Task: estimate the r²SCAN+rVV10 result for Ba2SrAl2P4 (space group C2/m).
Answer: zz component of the Ba electric-field-gradient tensor in its principal axis system -1.54 ×10²¹ V/m², EFG asymmetry (Ba) 0.29, magnitude of e²qQ/h at the Ba site 8.80 MHz, highest ν_NQR(Ba) 4.46 MHz, zz component of the Sr electric-field-gradient tensor in its principal axis system 8.92 ×10²¹ V/m² and EFG asymmetry (Sr) 0.11

Task: estimate the r²SCAN result for Ni₄Pd₅Pt₂ (space group C2/m).
Answer: plasma frequency ωp 4.41 eV, root-mean-square Fermi velocity 3.72 ×10⁵ m/s, ρ·λ 12.3 ×10⁻¹⁶ Ω m², smallest principal plasma frequency 4.29 eV, Drude plasma energy (maximum over directions) 4.62 eV and product of bulk resistivity and mean free path (ρ0λ) along the optimal axis 11.9 ×10⁻¹⁶ Ω m²

Task: estimate the r²SCAN result for Ba₃Rh₂Zn₄ (space group C2/m).
Answer: interband imaginary permittivity ε″ at 3 eV 8.1 and interband imaginary permittivity ε″ at 5 eV 2.3

Q: What does r²SCAN+rVV10 give for RbLiZnCl4 (space group P21/m)?
A: The E_form is -1.89 eV/atom.

Q: What does r²SCAN give for Ca2Ge (space group Fm-3m)?
A: The volume per atom is 30.7 Å^3/atom.
Measurements on Ca2Ge (P63mc) find a volume of 31.39 Å³/atom (diffraction).

Task: estimate the r²SCAN result for CuFe₅Ti₆ (space group Immm).
Answer: zz component of the Cu electric-field-gradient tensor in its principal axis system 0.12 ×10²¹ V/m², EFG asymmetry (Cu) 0.32, magnitude of e²qQ/h at the Cu site 0.642 MHz and highest ν_NQR(Cu) 0.326 MHz

Q: What does r²SCAN shifted to the HSE06 gap give for Ba2Sr(BO3)2 (space group R-3m)?
A: The refractive index in the long-wavelength limit is 1.75, the high-frequency dielectric constant ε∞ is 3.06, the index of refraction at 589 nm is 1.77, the Δn(λ → ∞) is 0.076, the birefringence at a wavelength of 589 nm is 0.081 and the Abbe number (νd) is 53.

Q: What does r²SCAN+U give for F₅LaMn (space group C2/c)?
A: The mean Bader basin volume V_Bader of La is 18.9 Å3, the mean Bader basin volume V_Bader of Mn is 10.3 Å3 and the mean Bader basin volume V_Bader of F is 17.4 Å3.

Task: estimate the r²SCAN result for O₉S₂Ta₂ (space group P2₁/c).
Answer: conduction-band density-of-states effective mass 5.6 mₑ, CB effective density of states at 300 K 3.3e+20 cm⁻³, CB1–CB2 separation 0.00 eV, hole eff. mass 8.4 mₑ, effective hole mass for density of states calculations 13 mₑ and effective density of states in the valence band at 300 K 1.1e+21 cm⁻³

Q: What does r²SCAN give for W2Cr (space group I4/mmm)?
A: The σ_abs/V for a small spherical nanoparticle in water at λ = 400–700 nm is 9.4 μm²/μm³ and the σ_abs/V for a small spherical nanoparticle in water at λ = 700–1350 nm is 4.3 μm²/μm³.

Task: estimate the r²SCAN result for O₈SiSn₆ (space group F-43m).
Answer: zz component of the Sn electric-field-gradient tensor in its principal axis system -30.5 ×10²¹ V/m², EFG asymmetry (Sn) 0.75 and zz component of the Si electric-field-gradient tensor in its principal axis system 0.00 ×10²¹ V/m²

Task: estimate the HSE result for As₂F₁₄H₂Zn (space group P-1).
Answer: calculated VBM–CBM gap 7.49 eV

Q: What does r²SCAN give for Ru₂V₃W (space group Cmmm)?
A: The calculated VBM–CBM gap is 0.00 eV.

Task: estimate the r²SCAN result for Ga₂NiY₅ (space group Pbam).
Answer: number of electrons in occupied 4p states per Ga atom 2.6 and occupied Ga 4p band center relative to the Fermi level -1.41 eV

Q: What does r²SCAN give for CaPtV2O8 (space group P-3m1)?
A: The Pugh's ratio B/G is 3.93, the compressional wave velocity is 5.21 km s⁻¹, the transverse sound velocity is 2.27 km s⁻¹, the mean acoustic wave velocity is 2.57 km s⁻¹, the θD is 317 K and the κL,min is 0.93 W/(m·K).

Q: What does r²SCAN+U give for Cs2Fe(SO4)2·6H2O (space group P21/c)?
A: The volume magnetization μ0M is 0.13 T.

Q: What does r²SCAN+rVV10 give for BaLaLiTe₃ (space group Cmcm)?
A: The hull distance is 0.0 meV atom⁻¹, the cohesive energy Ec is 4.39 eV/atom, the density ρ is 5.35 g/cc and the spin-orbit-corrected formation energy per atom is -1.785 eV/atom.

Q: What does r²SCAN+U give for CoF₆Zn₂ (space group C2/c)?
A: The maximum integrated spin magnetization within an atomic sphere is 2.61 μB.

Task: estimate the r²SCAN result for Ca₂CoGe₄Ir₃ (space group P-4m2).
Answer: Ca 3d PDOS at EF (states/eV/Ca atom) 0.28, Co 3d PDOS at EF (states/eV/Co atom) 0.59, Ir 5d PDOS at EF (states/eV/Ir atom) 0.44, Ge 4s PDOS at EF (states/eV/Ge atom) 0.046 and Ge 4p PDOS at EF (states/eV/Ge atom) 0.31

Task: estimate the r²SCAN result for AlLiS₂ (space group Pna2₁).
Answer: mean Bader basin volume V_Bader of Li 3.7 Å3, mean Bader basin volume V_Bader of Al 5.2 Å3 and mean Bader basin volume V_Bader of S 35.3 Å3

Task: estimate the r²SCAN result for CrMoW₂ (space group P4/mmm).
Answer: shortest W–Cr distance 2.64 Å and shortest W–Mo distance 2.71 Å

Q: What does r²SCAN give for N₄Ta₃Ti (space group Pm-3m)?
A: The Bader partial charge averaged over Ti sites is 1.68 e, the Bader partial charge averaged over Ta sites is 2.01 e and the Bader partial charge averaged over N sites is -1.93 e.

Task: estimate the HSE result for Ho₂Na₃ScTe₆ (space group C2/m) (remark: 4f levels left out).
Answer: calculated VBM–CBM gap 1.65 eV

Q: What does r²SCAN give for Ca₅GaMg₂ (space group Pbam)?
A: The hyperbolic spectral bandwidth Δ(ħω) is 0.00 eV and the average interband contribution to Im(ε) in the 800–2500 nm range is 38.

Task: estimate the r²SCAN+U shifted to the HSE06 gap result for Li₂MgMn₃O₈ (space group P4₃32).
Answer: direct absorption onset at α = 10 μm⁻¹ 4.38 eV, absorption coefficient at 589 nm from direct transitions 0.00 per μm and maximum theoretical PV efficiency for a 0.5-micrometer-thick absorber (direct absorption only) 0.0 %

Q: What does r²SCAN+rVV10 give for SbSe₄Te (space group P2/m)?
A: The elastic stiffness constant C11 is 78.1 GPa, the elastic stiffness constant C12 is 29.6 GPa, the elastic stiffness constant C13 is 19.9 GPa, the elastic stiffness constant C22 is 82.9 GPa, the elastic stiffness constant C23 is 16.3 GPa and the elastic stiffness constant C33 is 37.1 GPa.

Task: estimate the HSE result for Ba₃Cr₂O₇ (space group P-1).
Answer: calculated smallest direct band-gap energy Eg,dir 2.09 eV

Task: estimate the r²SCAN result for BaPdRhSi₂ (space group I-4m2).
Answer: zz component of the Ba electric-field-gradient tensor in its principal axis system -9.68 ×10²¹ V/m², EFG asymmetry (Ba) 0.00, magnitude of e²qQ/h at the Ba site 55.3 MHz, highest ν_NQR(Ba) 27.6 MHz, zz component of the Rh electric-field-gradient tensor in its principal axis system -1.91 ×10²¹ V/m² and EFG asymmetry (Rh) 0.00

Task: estimate the r²SCAN result for Ti6PtBi2 (space group P-62m).
Answer: DOS(EF) 0.63 per eV per atom

Task: estimate the r²SCAN result for AsNbTe (space group Immm).
Answer: NN As–As separation 2.64 Å, shortest Nb–As distance 2.70 Å and shortest Nb–Te distance 2.94 Å

Q: What does r²SCAN+rVV10 give for RbSb (space group P212121)?
A: The dE_g/dP is 64.4 meV/GPa, the calculated volume deformation potential of the band gap aV is -0.95 eV, the calculated change in the smallest direct energy gap per unit volumetric strain is -0.95 eV and the bulk modulus is 14.7 GPa.

Q: What does r²SCAN+U give for tavorite FFeO₄S (space group P-1)?
A: The conduction-band effective mass along the [011] axis is 8.2 mₑ.